non-SCC DFTB (tight binding) gives 4H-SiC (space group P63mc) a mean atomic volume of 10.5 Å3/atom. When SiC (R3m) is measured, the volume is 10.35 Å³/atom (diffraction).

PET-OMat-S (machine-learned potential) predicts that SbTeTh (space group #129) has a mean atomic volume of 30.2 Å3/atom.

GGA-PBE gives the (110) surface of CHfNTi (space group #123) (8.9 Å film) an E_surf of 1.43 J/m2.

r²SCAN predicts that Al₄LaO₁₂Y₃ (space group #229) (remark: doubtful: the cell and its end members may not have kept one structure) has a formation energy referenced to the Pm3̄m phases of LaAlO₃ and YAlO₃ of 4.289 meV atom⁻¹.

GGA-PBE predicts that Bi substituting for In in rock-salt InP (space group Fm-3m) (1 in 16) (remark: doubtful) has a D(E) averaged from about 0.4 eV below to about 0.4 eV above EF of 0.459 states/eV per atom.

GGA-PBE predicts that Al₄As₂PSb (space group #6) (remark: doubtful) has a static relative permittivity of 12.0.

r²SCAN gives a tin-for-antimony substitution (site 1 of 2) in As₂Ga₃Sb (space group #156) (1 in 6) a computed highest occupied to lowest unoccupied eigenvalue gap of 0.000 eV.

r²SCAN gives hexagonal close-packed Pd a D(E) averaged from about 0.4 eV below to about 0.4 eV above EF of 1.847 states/eV per atom.

rev-vdW-DF2 predicts that a 2D sheet of BiSb₅Se₂Te₇ (space group #8) (1 layer) (remark: doubtful) has an IP of 5.33 eV.

rSCAN gives a niobium-for-zirconium substitution (site 2 of 2) in ordered Zr₀.₅Ti₀.₅Si (space group #26) (25% Nb) a D(E) averaged from about 0.4 eV below to about 0.4 eV above EF of 0.366 states/eV per atom.

r2SCAN+rVV10 gives RuSeTe (space group #31) a mean atomic volume of 20.5 Å3/atom.

GGA-PBE predicts that a neutral vacancy on the zirconium sublattice in OZr₃ (space group #167) (32-atom cell) has an average displacement of first-nearest-neighbor atoms away from the defect site of 0.056 Å and a max. displacement of host atoms of 0.080 Å.

optB88-vdW predicts that a neutral vacancy on the manganese sublattice in As₂CoMnNa₂ (space group #115) (24-atom cell) (remark: doubtful) has a D(E) averaged from about 0.4 eV below to about 0.4 eV above EF of 0.535 states/eV per atom, a spin polarization near EF of 2.87 %, a total magnetic moment per cell of 2.216 μB and a maximum spin magnetic moment on a single atom of 2.317 μB.

optB88-vdW gives the (010) surface of ordered Ta₀.₅Nb₀.₅P (space group #7) (4.7 Å film) a computed bandgap energy of 0.00 eV.

GGA-PBEsol predicts that MgSe₄Sr₃ (space group #221) (remark: doubtful: the cell and its end members may not have kept one structure) has a formation energy referenced to the Fm3̄m phases of MgSe and SrSe of 98.29 meV atom⁻¹.

GLLB-SC gives Mo₂S₃Se₃W (space group #8) (remark: doubtful) an electron effective mass m* of 0.60 m0.